{"compound": "Na3ScI6", "space_group": "Fm-3m", "system": "under an applied pressure of 6 GPa", "method": "DFT (LDA)", "calculated band gap Eg [eV]": 1.89}
{"compound": "Ga2AlAs2Sb", "space_group": "P3m1", "method": "DFT (PBEsol)", "elastic constant C44 [GPa]": 32.06, "VRH Poisson's ratio": 0.263, "empirically predicted hardness HV [GPa]": 5.301, "longitudinal sound velocity vl (polycrystalline) [km/s]": 4.719, "shear sound speed (polycrystalline) [km/s]": 2.677, "Debye characteristic temperature from elastic data [K]": 304.1}
{"compound": "ordered InSe0.5S0.5", "space_group": "P-6m2", "method": "PET-MAD-S 1.6+D3(BJ) (machine-learned potential)", "remark": "without LO-TO splitting", "highest Γ-point phonon frequency [cm⁻¹]": 285}
{"compound": "beta-FeB", "space_group": "Pnma", "system": "+1.2% biaxial strain in the (001) plane", "method": "SevenNet-l3i5 (machine-learned potential)", "mean atomic volume [A^3/atom]": 8.1, "experiment": "unstrained FeB (Pnma): volume = 8.23 Å³/atom (300 K, diffraction)"}
{"compound": "YCrO3", "space_group": "Pnma", "system": "-1% biaxial strain in the (100) plane", "method": "DFT (r2SCAN)", "remark": "not the ground state", "lattice parameter a [Å]": 5.597, "unit-cell parameter b [Å]": 7.477, "cell length c [Å]": 5.194, "crystal density [g/cm^3]": 5.772, "average nearest-neighbor distance [Å]": 2.027, "distance from yttrium to the closest atom in its first coordination shell [Å]": 2.219, "experiment": "YCrO3 (orthorhombic distorted perovskite, Pnma): a = 5.522, b = 7.547, c = 5.252 Å (300 K, Pnma setting, powder X-ray diffraction, on the paper's own axes); unstrained YCrO3 (perovskite, Pnma): density = 5.746 g/cm³ (from unit-cell volume)"}
{"compound": "SrSnO2", "space_group": "P4mm", "method": "DFT (LDA)", "lowest Γ-point phonon frequency excluding acoustic modes (imaginary reported as negative) [cm⁻¹]": 141.9}
{"compound": "Sr2RuSnO6", "space_group": "C2/m", "system": "+1% uniaxial strain along [001]", "method": "SevenNet-l3i5 (machine-learned potential)", "mean atomic volume [A^3/atom]": 13.3}
{"compound": "InB2As3", "space_group": "P-6m2", "method": "PBE+D3(BJ)", "enthalpy of formation [eV atom⁻¹]": 0.40}
{"compound": "Rb2AgSb", "space_group": "Cmcm", "method": "GLLB-SC", "calculated direct gap Eg,dir [eV]": 2.769}
{"compound": "TaSF2", "space_group": "P4/mmm", "system": "biaxial ε∥ = +2%, (001) plane", "method": "DFT (PBE)", "calculated band gap Eg [eV]": 0.00}
{"compound": "BiInGa2O6", "space_group": "P-3m1", "method": "MACE-MPA-0 (machine-learned potential)", "mean atomic volume [A^3/atom]": 12.9}
{"compound": "ordered Hf0.5Zr0.5O2", "space_group": "Pc", "system": "biaxial ε∥ = +1.5%, (001) plane", "method": "PET-OMat-S+D3(BJ) (machine-learned potential)", "mean atomic volume [A^3/atom]": 11.8}
{"compound": "TiSi", "space_group": "Cmmm", "method": "DFT (PBEsol)", "largest Si–ligand distance in the first coordination shell [Å]": 2.803}
{"compound": "zinc selenogallate (ZnGa2Se4)", "space_group": "I-4", "system": "using the ZnIn2Se4 cell parameters", "method": "GLLB-SC", "calculated band gap Eg [eV]": 1.95, "experiment": "unstrained ZnGa2Se4 (defect chalcopyrite, I-4): band gap = 2.2 eV (298 K, approximate)"}
{"compound": "dicopper sulfide (Cu2S)", "space_group": "Pn-3m", "method": "DFT (r2SCAN)", "directionally averaged hole effective mass (harmonic mean) [m_0]": 0.564, "experiment": "Cu2S (P21/c): hole mass = 1.7 m_e (approximate, p-type bulk)"}
{"compound": "ordered ZrS0.5Se1.5", "space_group": "C2", "method": "DFT (PBEsol)", "crystal density [g/cm^3]": 4.061, "average nearest-neighbor distance [Å]": 2.474, "lattice parameter a [Å]": 8.226, "unit-cell parameter b [Å]": 10.92, "cell length c [Å]": 8.220, "angle between the a and c axes of the conventional cell [°]": 90.10}
{"compound": "Ta2VC3", "space_group": "I4/mmm", "method": "DFT (PBE)", "mean atomic volume [A^3/atom]": 10.7}
{"compound": "Al3Se2S", "system": "nanosheet", "method": "r²SCAN+D3(BJ)", "valence band maximum below the vacuum level [eV]": 6.13}
{"compound": "ordered PtGe0.25Si0.75", "space_group": "Pm", "method": "SevenNet-0 (machine-learned potential)", "mean atomic volume [A^3/atom]": 15.9}
{"compound": "TiSnS2Se2", "system": "sheet", "method": "rev-vdW-DF2", "near-Fermi-level density of states (DOS, window half-width ≈ 0.2 eV) [states/eV per atom]": 0.234}
{"compound": "Sb2Ga3As5", "space_group": "Cm", "method": "r²SCAN+rVV10", "remark": "doubtful: the cells may differ in a second way, such as a distortion that only some of them made, so their differences needn't come from the stated change", "near-Fermi-level density of states (DOS, window half-width ≈ 0.2 eV) [states/eV per atom]": 0.236}
{"compound": "HfTi2O6", "space_group": "C2", "method": "DFT (PBEsol)", "mean atomic volume [A^3/atom]": 20.9}
{"compound": "O3-sodium cobalt oxide", "method": "DFT (PBEsol)", "mean atomic volume [A^3/atom]": 9.3}
{"compound": "TiSiC2", "space_group": "P3m1", "method": "GLLB-SC", "calculated direct gap Eg,dir [eV]": 2.127}
{"compound": "TiAl3O6", "space_group": "R3", "system": "+2.25% biaxial strain in the (0001) plane", "method": "DFT (PBEsol)", "lattice parameter a [Å]": 4.997, "cell length c [Å]": 13.05, "crystal density [g/cm^3]": 3.967, "average nearest-neighbor distance [Å]": 1.910, "distance from oxygen to the closest atom in its first coordination shell [Å]": 1.885, "largest O–ligand distance in the first coordination shell [Å]": 2.124}
{"compound": "WCu5", "space_group": "P6322", "method": "DFT (r2SCAN)", "mean atomic volume [A^3/atom]": 12.4}
{"compound": "TiVO4", "system": "nanosheet, uniaxial strain εyy = +1.5%, y in-plane and ⊥ shortest lattice vector", "method": "PW91", "near-Fermi-level density of states (DOS, window half-width ≈ 0.2 eV) [states/eV per atom]": 0.510, "spin polarization near EF [%]": 99.92, "largest single-site spin moment (m_max) [μ_B]": 0.859}
{"compound": "ReSeTe", "system": "sheet", "method": "DFT (LDA)", "remark": "doubtful", "workfunction [eV]": 3.57}
{"compound": "nickel monoxide (NiO)", "space_group": "Fm-3m", "system": "biaxial ε∥ = -1.5%, (001) plane", "method": "LDA (VWN)", "remark": "not the ground state", "net magnetic moment μ [μB per atom]": 0.00}
{"compound": "α-quartz silicon(IV) oxide", "space_group": "P3_121", "system": "biaxial ε∥ = -3%, (0001) plane", "method": "PET-OMat-S (machine-learned potential)", "mean atomic volume [A^3/atom]": 12.6, "experiment": "unstrained SiO2 (P3121): volume = 12.62 Å³/atom (diffraction)"}
{"compound": "VW2Ge3Si3", "space_group": "Cm", "system": "-1.5% biaxial strain in the (001) plane", "method": "SCAN", "near-Fermi-level density of states (DOS, window half-width ≈ 0.2 eV) [states/eV per atom]": 0.308}
{"compound": "NbSnO4", "space_group": "Cmmm", "method": "DFT (PBEsol)", "lattice parameter a [Å]": 6.791, "unit-cell parameter b [Å]": 6.907, "cell length c [Å]": 3.100, "crystal density [g/cm^3]": 6.296, "average nearest-neighbor distance [Å]": 2.034, "distance from niobium to the closest atom in its first coordination shell [Å]": 1.994}